Q: What does DFT-LDA give for MgZn2O3 (Cmc21)?
A: The computed smallest direct gap is 1.437 eV.
In the lab, MgZn2O3 (alloy, P63mc) shows a band gap of 3.99 eV (film, optical transmission).